PET-OMAD-S (machine-learned potential) gives hexagonal Al2MgP2 [P63/mmc] a bulk modulus K of 71 GPa.

r2SCAN meta-GGA predicts that monoclinic Ti2FeSi2 [C2/m] (-3% equibiaxial strain in (001)) has a computed band gap of 0.0 eV.

r2SCAN meta-GGA predicts that tetragonal ordered Zn0.5Cd0.5S0.5Te0.25Se0.25 [P4/mmm] has an electronic DOS in a window of about ±0.2 eV centered on the Fermi energy of 0.183 states/eV per atom.

rVV10 gives C7H6BrN3O4S2 [P1] (remark: doubtful: the cell isn't fully relaxed) a hole conductivity effective mass (directional harmonic mean) of 4.248 m_e, a polycrystalline shear modulus in the Voigt-Reuss-Hill approximation of 9.81 GPa, a Hill-averaged Young's modulus of 25.40 GPa and a Voigt-Reuss-Hill Poisson ratio ν_VRH of 0.295.

DFT (PBEsol) gives orthorhombic PbTlI2Br [Pmmm] (pressurized to 1 GPa) a hole conductivity effective mass (directional harmonic mean) of 0.269 m_e.

DFT (PBEsol) gives orthorhombic CoY [Cmcm] (in the YAl lattice) a total magnetic moment per atom of 0.3 μ_B/atom. As measured, CoY (amorphous) has a saturation moment per atom of 0.3 μB (film, 4.2 K).

r2SCAN+rVV10 predicts that cubic AlIrMnNb [F-43m] has an electronic DOS in a window of about ±0.2 eV centered on the Fermi energy of 0.043 states/eV per atom.

G0W0+BSE predicts that orthorhombic CH4N2Te [Pnma] has a binding energy of the first direct exciton of 1.186 eV, an E_X (lowest bright state) of 3.930 eV and a BSE refractive index at 589 nm of 1.904.

HSE06 hybrid DFT gives orthorhombic zinc ferrite (ZnFe2O4) [Imma] an atomic volume of 11 Å3/atom. Experiment gives ZnFe2O4 (Fd-3m) a volume of 10.74 Å³/atom (diffraction).

PET-OMat-S (machine-learned potential) gives YSc2BN4 [Pmmm] (remark: without LO-TO splitting) a top zone-centre optical mode of 714 cm⁻¹.

DFT (PBEsol) predicts that monoclinic BiTeS [C2/m] (+1% equibiaxial strain in (001)) has a longest S bond length in the first coordination shell of 3.037 Å and a strain component in the direction normal to (001) of -0.056 %.

r2SCAN+rVV10 predicts that TiPtTe4 [P2/m] has an electronic DOS in a window of about ±0.2 eV centered on the Fermi energy of 0.522 states/eV per atom.

MACE-MPA-0 (machine-learned potential) predicts that orthorhombic Ta3Al [Immm] has an atomic volume of 17 Å3/atom.

DFT (PBEsol) gives orthorhombic cadmium titanate (CdTiO3) [Pnma] (ε_[001] = -0.8%, uniaxial) an energy at which optical absorption first reaches 10 per micrometre of 2.600 eV, a reflectivity at 589 nm of 26.59 %, a refractive index at 589 nm of 3.130, an absorption index k at 589 nm of 0.000, a refractive index at 193 nm of 2.017 and an absorption index k at 193 nm of 1.231.

r2SCAN meta-GGA predicts that rhombohedral Hf3WS4Se4 [R3m] has an atomic volume of 23 Å3/atom.

DFT (PBEsol) predicts that tetragonal AlAgSiTe4 [I-4] (ε_[001] = +2.4%, uniaxial) has an atomic volume of 30 Å3/atom.